Compound & Space group & Case & Functional & Remark & Result & observed \\
\hline
BiCuLi$_{2}$ & Fm$\bar{3}$m, #225 & at p = 8 GPa & PBEsol & - & density of states within about 0.2 eV of the Fermi energy 0.298 states/eV per atom; Fermi velocity averaged over the Fermi surface 8.035 10⁵ m/s & - \\
ordered Sn$_{0.5}$Si$_{0.5}$O$_{2}$ & Cmmm, #65 & - & HSE03 & - & calculated electronic band gap 3.69 eV & - \\
Ti3Fe5 & Im-3m & - & BLYP & - & magnetic moment per atom 0.54 μB/atom & - \\
Fe$_{6}$Ca$_{4}$O$_{13}$ & Fmm2, #42 & - & r2SCAN & - & magnetic moment per atom 0.00 μB/atom & - \\
GeSiCSn & R3m, #160 & ε$_{biax}$ = -2% in the (0001) plane & PBE & - & density of states within about 0.2 eV of the Fermi energy 0.066 states/eV per atom; E$_{strain}$ 11.13 meV per atom; ⟨σ$_{∥}$⟩ (tension positive) -4.671 GPa & - \\
monoclinic BiBaO$_{3}$ & C2/m, #12 & - & PBE & - & cell volume per atom 17.1 Å3/atom & volume = 16.35 Å³/atom (diffraction) \\
Bi$_{2}$Se$_{2}$Te & - & isolated sheet, +2% equibiaxial in-plane strain & PBE & - & electron affinity (EA) 5.08 eV & - \\
WZr$_{2}$HfF$_{12}$ & R$\bar{3}$m, #166 & - & LDA & - & density of states within about 0.4 eV of the Fermi energy 0.512 states/eV per atom & - \\
Zn$_{5}$MgSe$_{6}$ & P3m1, #156 & - & SevenNet-0 (machine-learned potential) & - & modulus of rigidity (Hill average) 21.30 GPa; E$_{VRH}$ 56.54 GPa; c$_{11}$ 83.63 GPa; c$_{12}$ 43.57 GPa; c$_{13}$ 34.29 GPa; c$_{33}$ 100.0 GPa & - \\
PdIn & R-3m & - & SevenNet-0 (machine-learned potential) & - & enthalpy of formation -0.43 eV atom⁻¹ & PdIn (Pm-3m): formation enthalpy = -122.8 kJ/mol (powder, 320 K, liquid-tin solution calorimetry) \\
ordered InSe$_{0.5}$S$_{0.5}$ & - & isolated sheet, +1.5% equibiaxial in-plane strain & r2SCAN & doubtful & ionisation energy 6.27 eV & - \\
Pb$_{2}$BiLiO$_{6}$ & R3, #146 & under biaxial strain of -1.5% in the (0001) plane, other dimensions fixed & PBEsol & - & calculated electronic band gap 0.82 eV & - \\
fcc Ni & - & ferromagnetic order & AM05 & - & magnetic moment per atom 0.66 μB/atom & Ni (fcc, Fm-3m): saturation moment per atom = 0.604 μB (0 K) \\
Bi$_{2}$Hg$_{3}$S$_{2}$Cl$_{8}$ & C2/m, #12 & - & PBE+D3(BJ) & - & cell volume per atom 26.8 Å3/atom & volume = 26.40 Å³/atom (293 K, diffraction) \\
AlTi$_{3}$C & Pm$\bar{3}$m, #221 & - & r2SCAN & - & density of states within about 0.2 eV of the Fermi energy 0.573 states/eV per atom & - \\
ordered AuBr$_{0.5}$I$_{0.5}$ & Amm2, #38 & - & PBEsol+D3(BJ) & - & total DOS at the Fermi energy 0.088 states/eV per atom & - \\